Computed values

An In atom (bonded to 6 O; 2.36 Å from the defect) at an O vacancy (charge +2; the missing O was bonded to 1 In and 2 Ga; nearest metals Ga at 2.1 Å, Ga at 2.3 Å, In at 2.4 Å, Ga at 3.1 Å and Ga at 3.2 Å) in amorphous InGaO_x (In/Ga = 1/5) was studied in DFT (r2SCAN) (remark: not checked against measurements; a learned potential made the glass; includes a lasting rearrangement of the glass; without the cell's charged background, about 0.2 eV higher per unit of positive charge; with the core hole its sign may differ), where its In 1s XPS binding energy shift (initial-state approximation) referenced to the mean of all In sites in the defect-free film equals 0.31 eV and its initial-state In 1s core-level binding energy shift relative to the same atom in the defect-free structure equals 0.13 eV. the reaction 2 MoOCl4(g) + 3 H2(g) → Mo(s) + MoO2Cl2(g) + 6 HCl(g) was studied in CCSD(T) with measured sublimation enthalpies, where its ΔH(298 K) of reaction equals -1.09 eV. Within r2SCAN+rVV10, free-standing graphene with a single C vacancy whose 3 rim atoms are replaced by N (71-atom sheet supercell) is found to have a total spin magnetic moment of 1 μ_B, a radius of the widest straight channel through the sheet (to the nuclei) of 1.49 Å, an out-of-plane buckling of 0.38 Å and a largest displacement of an atom as the defect relaxes of 0.22 Å. Within hybrid DFT (HSE06), a complex of fluorine in an interstitial position and beryllium incorporated on the silicon sublattice in 4H-SiC (4H polytype, charge 0, spin 1/2, on the hexagonal site of Si, about Cs symmetry, nucleus: Si with 4 C at 1.88 to 1.89 Å, 4.54 Å from the atom with the most spin) (remark: the isotropic part lacks core polarization) is found to have a ²⁹Si A-tensor principal component of least magnitude of -6.42 MHz, a ²⁹Si hyperfine parameter A2 (principal values ordered by magnitude) of -6.56 MHz and a largest-magnitude principal value of the ²⁹Si hyperfine tensor of -11.6 MHz. the aqueous cleavage of the Si-H bond of Si(OH)3-H by F⁻ with NH4⁺ (associative route in 1 M pre-associated etchant with 3 extra explicit solvent waters) was studied in ωB97M-V/C-PCM//B3LYP-D4 (remark: this method missed its lab check; the change with temperature is unreliable), where its decadic logarithm of the Eyring–Polanyi rate per bond in s⁻¹ at 80 °C with the pre-formed etchant complex at 1 mol dm⁻³ equals 0.6. Within RPBE, V_O near the a-La2O3/a-SiO2 interface (2.4 Å into the amorphous La2O3 from interface 1, total charge 0, reaction: the O vacancy + H2 → 2 H on its cations) (remark: one path at one site in one model; the start was held apart, and is no minimum; a lower spin state wasn't relaxed; not checked against measurements) is found to have a reaction energy, ΔE of -1.65 eV. Indium incorporated on the yttrium sublattice in cubic Y2O3 (8a site, CN = 6 (O), d_avg = 2.28 Å) was studied in hybrid DFT (HSE06) (remark: a charge may not be stable; a further charge may be stable), where its max. stable charge state q equals 0.00 e. Within r2SCAN on r2SCAN+rVV10 geometries, intact adsorbed 1,2,4-triazole on hydroxyl-terminated α-Al2O3(0001) at a bridging OH coverage of 15.3 nm⁻² (surface concentration Γ = 0.73 nm⁻²) is found to have an E_vac(with adsorbate) − E_vac(without adsorbate) of 0.57 eV. Within DFT (r2SCAN), TiRuP (P-62m) (remark: the lattice has imaginary phonons at 295 K in one or more functionals) is found to have an a-axis lattice constant of 6.2235 Å and a lattice constant c of 3.6632 Å. Experimentally, it has a = 6.325 Å (powder X-ray diffraction). the dissociation of adsorbed CH3OH into adsorbed CH3O and H on the Rh(211) surface precovered with 1.7 MeCp ligands per nm² (surface cell area 1.78 nm²) was studied in rev-vdW-DF2 (remark: this method missed its lab check on clean surfaces' barriers; the layer has a lower arrangement that the search missed), where its energy barrier for the surface reaction from the adsorbed initial state equals 0.57 eV and its transition-state energy relative to the separately adsorbed products equals 1.05 eV. adsorbed SiH2I2 on iPr-amd-precovered (1.3 nm⁻²) Co/Si-terminated CoSi(100) (1.56 nm² cell, iPr-amd: N,N'-diisopropylacetamidinate) was studied in rev-vdW-DF2, where its shortest Si-Co distance (adsorbate Si, surface Co) equals 2.19 Å, its shortest H-Co distance (adsorbate H, surface Co) equals 1.54 Å, its shortest I-Co distance (adsorbate I, surface Co) equals 2.56 Å, its maximum I-Si bond length within the adsorbate equals 2.68 Å and its maximum Si-H bond length within the adsorbate equals 1.82 Å. Within PBEsol on r2SCAN+rVV10 geometries, a slab model of the tetragonal ZrO2 (112) surface (P42/nmc, free-standing, 8 cation layers) (hkl for a 3.6 × 3.6 × 5.2 Å cell, adsorbate-free, in-plane cell optimized, areas quoted as cleaved) (remark: not checked against measurements; the film left that phase as it relaxed, and what it became depends on the search) is found to have a slab energy in excess of the bulk crystal divided by the total area of both surfaces of 0.948 J/m² and a ΔE_tot w.r.t. the bulk P21/c phase of 352.2 meV per cation.